Compound  Symmetry  System  Functional  Remark  Result  observed
V6Mo2Mn  C2/m  (010) surface, 6.4 Å film  r2SCAN+rVV10  -  workfunction 4.98 eV  -
VMoSe2Te2  P3m1  Sb(Mo) center, 1-in-4 replacement  r2SCAN+rVV10  -  substitution energy E_sub 3.74 eV  -
Ag4In4Se3S5  P1  -  MACE-MPA-0 (machine-learned potential)  -  ΔHf -0.44 eV per atom  -
TaHf2S4Se2  Cm  -  r2SCAN+D3(BJ)  -  ΔHf -1.38 eV per atom  -
ordered W0.75Mo0.25(100) surface  P4/nmm  slab thickness = 7.9 Å  EAM (force field)  -  surface energy 2.87 J/m^2  -
CaAuGa  C2/m  (001) surface, 10.7 Å film  HSEsol  -  electronic DOS in a window of about ±0.2 eV centered on the Fermi energy 0.320 states/eV per atom  -
Zr3Hf3C4N2  P-3m1  neutral V(Zr) center (next to 3 C and 3 N), 36-site supercell, all Δμ = 0 relative to the elemental phases  HSE  doubtful: it includes the strain energy of another functional's geometry  defect formation enthalpy ΔHf 6.98 eV  -
AlCuCr(110) surface  P4/nmm  slab thickness = 8.3 Å  r2SCAN+rVV10  -  calculated VBM–CBM gap 0.00 eV  -
Na2Ge3P3  P-1  -  GGA-PBEsol  -  calculated width of the largest electronic gap close to EF 1.053 eV; calculated ε(lowest unoccupied) − ε(highest occupied) 1.053 eV  -
PtSr2H6  Cmce  neutral H(i) center, 36-site supercell, all Δμ = 0 relative to the elemental phases  r²SCAN  doubtful  defect formation enthalpy ΔHf 1.08 eV  -
gamma′-Ni3Al  Pm-3m  -  PBEsol+SOC  -  electronic DOS in a window of about ±0.4 eV centered on the Fermi energy 0.981 states/eV per atom; maximum spin magnetic moment on a single atom 0.238 Bohr magnetons; largest single-atom μ_orb (magnitude) 0.016 Bohr magnetons  ordered moment = 0.075 μB (cubic Cu3Au type (L1_2), for Ni, magnetisation)
PdBaP(100) surface  I4_1md  slab thickness = 6.6 Å  HSE  -  electronic DOS in a window of about ±0.2 eV centered on the Fermi energy 0.627 states/eV per atom  -
rutile-type PdF2(001) surface  -  slab thickness = 5.2 Å  GGA-PBEsol  -  surface energy 0.60 J/m^2  -
Ga10Ru4CaSr  C2/m  -  HSE  doubtful: the cell and its end members may not have kept one structure  E_mix (ref. SrRu2Ga5 and CaRu2Ga5, both Immm) -1.260 meV atom⁻¹  -
Al3AgSc4  Pmmm  neutral Al(Sc) center (next to 8 Al), 32 atoms per supercell  DFT-LDA  -  electronic DOS in a window of about ±0.4 eV centered on the Fermi energy 0.699 states/eV per atom  -
Nb2NiGe2  C2/m  (100) surface, 8.6 Å film  HSE  doubtful: it includes the strain energy of another functional's geometry  surface energy 2.09 J/m^2  -
AlCo2Ta2(100) surface  P4/mbm  slab thickness = 6.8 Å  PBEsol+DMFT  -  largest local d moment surviving at long times in the paramagnet 0.212 Bohr magnetons; highest instantaneous on-site magnetic moment of the d electrons 1.465 Bohr magnetons; quasiparticle mass renormalisation 1.192  -
Fe4As3PSe4  P1  -  HSE  -  average distance between As and its 4 nearest neighbours 2.396 Å  -
Zn6SeTe5  Cm  Al(Zn) center (site 3 of 6), 1-in-18 replacement  PBEsol+D3  doubtful: it includes the strain energy of another functional's geometry  substitution energy E_sub 0.66 eV  -
CaH2PbO2Br2  Cm  -  r²SCAN  -  calculated VBM–CBM gap 3.71 eV  -
cubic SnO2  Pa-3  Mo(Sn) center, 6.25% Mo-doped  HSE  -  calculated width of the largest electronic gap close to EF 1.499 eV; calculated ε(lowest unoccupied) − ε(highest occupied) 0.771 eV; total magnetization of the cell 1.998 Bohr magnetons; maximum spin magnetic moment on a single atom 1.717 Bohr magnetons  undoped SnO2 (rutile, P42/mnm): band gap = 3.8 eV (powder, UV-vis-NIR diffuse reflectance)
zinc-blende HgSe  F-43m  Cu(Hg) center, 1-in-16 replacement  vdW-DF-C09  -  substitution energy E_sub 0.73 eV  -
PdY2As2  P6_3mc  -  GGA-PBEsol  -  a-axis length 4.246 Å; unit-cell edge length c 13.55 Å; density ρ 6.812 g/cm3; mean NN distance 2.728 Å; minimum nearest-neighbour distance 2.493 Å  -
Bi2Ni4Sb2AsP3  P1  -  r²SCAN  -  calculated VBM–CBM gap 0.00 eV  -
MgPbSSe  P-6m2  -  r²SCAN  -  ΔHf -1.03 eV per atom  -
CoZr4(010) surface  Ibam  slab thickness = 6.3 Å  N12  -  workfunction 3.31 eV  -
InNi3  P6_3/mmc  -  r²SCAN  -  electronic DOS in a window of about ±0.2 eV centered on the Fermi energy 0.845 states/eV per atom; spin polarisation near the Fermi level -62.35 %; maximum spin magnetic moment on a single atom 0.300 Bohr magnetons  -
Mo5Ag  P2/m  (100) surface, 5.3 Å film  r2SCAN+SOC  -  workfunction 4.11 eV  -
InPd2(110) surface  C2/m  slab thickness = 14.7 Å  HSE  -  electronic DOS in a window of about ±0.2 eV centered on the Fermi energy 0.256 states/eV per atom  -
MgCd2Zn2Se5  R3m  (11-20) surface, 4.1 Å film  HSE  -  calculated VBM–CBM gap 3.18 eV  -
MgV4AlC2  P-6m2  Ge substituting for Al, 1 in 4  r²SCAN  -  substitution energy E_sub 0.18 eV  -
ordered Cd0.6Zn0.4S  C2  P(S) center (site 2 of 3), 10% P-doped  r2SCAN+D4  doubtful  total magnetization of the cell 0.269 Bohr magnetons; maximum spin magnetic moment on a single atom 0.075 Bohr magnetons  -